DFT results

When Bi₂MgPb (P4/mmm, no. 123) (-2.4% biaxial strain in the (001) plane) is calculated with PET-OMAD-S (machine-learned potential), the volume is 28 Å³ per atom.
When ordered InAg₂Cl₂.₅Br₀.₅ (P3m1, no. 156) is calculated with DFT-PBE, the volume is 32 Å³ per atom.
Measurements on BN (hexagonal (layered), P63/mmc) find a smallest direct gap of 6.42 eV (film, 300 K, photocurrent excitation spectroscopy). When w-BN (+1.2% biaxial strain in the (0001) plane) is calculated with hybrid DFT (HSE06), the calculated smallest direct gap is 9.746 eV.
When Hf₂NbO₈W (Cm, no. 8) is calculated with DFT-PBEsol, the formation energy is -2.8 eV per atom.
We ran DFT-PBE on NiO₃Zn₂ (P3̄m1, no. 164) (-1% biaxial strain in the (0001) plane) and found that its largest spin moment on one atom is 1.532 μB, its energy relative to the unstrained cell is 1.776 meV/atom and its mean in-plane stress, positive in tension is -2.901 GPa.
When gamma-Ge₃N₄ is calculated with DFT-PBEsol, the lowest optical phonon at the zone centre (negative if imaginary) is 149.0 cm⁻¹ and the mean electronic relative permittivity is 6.935.
We ran DFT-PBEsol on Ca₂MnNiO₆ (P4/mmm, no. 123) and found that its density of states within about 0.2 eV of the Fermi level is 0.678 states/eV per atom, its spin polarisation near the Fermi level is 56.79 % and its largest spin moment on one atom is 2.195 μB.
We ran PW91 on Al₃As₂P (Imm2, no. 44) (remark: doubtful) and found that its electron effective mass is 0.31 electron masses.
When MgZn2O3 (P63mc) (at 12 GPa) is calculated with DFT (r2SCAN), the lattice constant a is 3.188 Å, the lattice constant c is 15.02 Å, the density is 5.099 g/cm³, the mean distance to the nearest neighbour is 1.925 Å, the shortest distance from Zn to its first shell of neighbours is 1.929 Å and the longest distance from Zn to its first shell of neighbours is 1.946 Å.
We ran PBE+D3(BJ) on HfS₆SnZr (P3m1, no. 156) (+1% biaxial strain in the (0001) plane) and found that its strain normal to the (0001) plane is -0.518 %.
We ran PBE+D3(BJ) on CaIn₂Si₂ (P4mm, no. 99) (+1% uniaxial strain along [001]) and found that its volume is 28 Å³ per atom.
We ran DFT-PBE on CuPt7 (Fm-3m) (+0.5% uniaxial strain along [110]) and found that its density of states within about 0.2 eV of the Fermi level is 1.171 states/eV per atom.
In experiments on CoSi (FeSi type, P213), the formation enthalpy is -24 kcal/mol. When CsCl-type CoSi is calculated with DFT-PBE, the formation energy is -0.3 eV per atom.
We ran DFT-PBEsol on ordered SrZr₀.₅Ti₀.₅O₃ (I4/m, no. 87) (-0.5% uniaxial strain along [001]) and found that its calculated smallest direct gap is 2.736 eV.
We ran rev-vdW-DF2 on Br₂Cr₂OTe (Pmm2, no. 25) and found that its density of states within about 0.2 eV of the Fermi level is 0.572 states/eV per atom, its spin polarisation near the Fermi level is 89.16 % and its largest spin moment on one atom is 3.564 μB.
We ran DFT-PBE on AuRbSe (Cmcm, no. 63) (+3% shear strain between [001] and [010]) and found that its mean distance to the nearest neighbour is 2.803 Å, its shortest distance from Rb to its first shell of neighbours is 3.510 Å and its longest distance from Rb to its first shell of neighbours is 4.338 Å.
When Ruddlesden–Popper O₇Sr₃Ti₂ (+2% biaxial strain in the (001) plane, other dimensions held) is calculated with AM05, the electron effective mass is 0.62 electron masses.
When CMo₂N₃Nb₂ (P3m1, no. 156) is calculated with PET-MAD-S 1.6 (machine-learned potential), the volume is 11 Å³ per atom.
When Na2KTlF6 (Fm-3m) is calculated with PBE+U, the electron effective mass is 0.65 electron masses.
We ran DFT-PBEsol on C₂N₃Nb₄Zr (R3m, no. 160) (-1.6% biaxial strain in the (0001) plane) and found that its strain normal to the (0001) plane is 1.560 %.
When CuIn (P4/mmm) (started as P4/mmm) is calculated with DFT-PBE, the formation energy is 0.1 eV per atom.
When CoNi₃Si₈ (Pmmm, no. 47) (-1% biaxial strain in the (001) plane) is calculated with DFT-PBE, the volume is 13 Å³ per atom.
We ran DFT (r2SCAN) on C₃MoNb₅O₃ (P3m1, no. 156) (on the lattice of Nb5MoC3N3) and found that its density of states within about 0.4 eV of the Fermi level is 0.433 states/eV per atom.
When S₂TeZn₃ (P3m1, no. 156) is calculated with Stillinger-Weber (force field), the shear modulus (Hill average) is 36.92 GPa, the Young's modulus (Hill average) is 99.20 GPa, the elastic constant C11 is 190.4 GPa, the elastic constant C12 is 94.88 GPa, the elastic constant C13 is 68.99 GPa and the elastic constant C33 is 131.2 GPa.